rock-salt potassium fluoride / GGA-PBEsol / B0 34 GPa [expt.: bulk modulus = 31.7 GPa (295 K, average of room-temperature measurements in Landolt-Börnstein)]
wurtzite cadmium telluride / PBEsol+D3(BJ) / E − EZB 5.07 meV per atom
3C-SiC in F-43m / optB88-vdW / calculated band-gap energy 1.7 eV [expt.: band gap = 2.3 eV (β (cubic, 3C))]
AlB2-type titanium diboride / PET-OMAD-S (machine-learned potential) / B0 242 GPa [expt.: bulk modulus = 260 GPa (powder, high-pressure X-ray diffraction)]
ordered MoGe0.5Si1.5 in No. 99 / GGA-PBE / calculated band-gap energy 0.0 eV
TiSiO4 (titanium orthosilicate) in No. 119 / GGA-PBE (remark: without LO-TO splitting) / maximum zone-center phonon frequency (no LO-TO splitting) 1045 cm⁻¹
CaMgS2 in No. 123 / GGA-PBE / directional harmonic mean hole mass ⟨1/mh*⟩⁻¹ 0.464 m₀ / alloy formation enthalpy from the Fm-3m parent compounds CaS and MgS 74.16 meV per atom
ordered Mg0.5Zn0.5Se in No. 156, -1% equibiaxial strain in (0001) / LDA / calculated direct band gap 1.613 eV
YHg in No. 221 / GGA-PBEsol / DOS within ~0.4 eV of EF 0.954 states/eV per atom / maximum zone-centre phonon frequency ω_max of the modelled cell 151.9 cm⁻¹
V2TlS2 in No. 139 / GGA-PBE (remark: without LO-TO splitting) / maximum zone-center phonon frequency (no LO-TO splitting) 418 cm⁻¹
Si2GeC in No. 115 / LDA / DOS within ~0.4 eV of EF 0.144 states/eV per atom
fluorite-type PtAl2 in Fm-3m, +2.4% biaxial strain in the (110) plane / GGA-PBEsol / atomic volume 17 Å^3/atom [expt.: unstrained PtAl2 (Fm-3m): volume = 17.20 Å³/atom (diffraction)]